Calculated properties

crystal, space group, method, remark, highest Γ-point phonon frequency [1/cm], lab value
O₄SSr, #181, r²SCAN, without LO-TO splitting, 1156, "O4SSr (Pnma): highest zone-centre phonon = 1190 cm⁻¹ (295 K, Raman spectroscopy)"
Y3AgO6, P-1, r²SCAN, without LO-TO splitting, 617, -
FeGeLa₂O₆, #2, r²SCAN+U, without LO-TO splitting, 701, -
B₄Ba₅F₂O₁₂Zn₂, #15, r²SCAN, without LO-TO splitting, 1347, -
As₄CsIO₆, #191, r²SCAN+rVV10, without LO-TO splitting, 780, -
PbSb₂Te₄, #166, r²SCAN+rVV10, without LO-TO splitting, 166, -
BaCa₂O₇Zr₂, #44, r²SCAN, without LO-TO splitting, 750, -
O₈P₂PtSr, #15, r²SCAN, without LO-TO splitting, 1210, -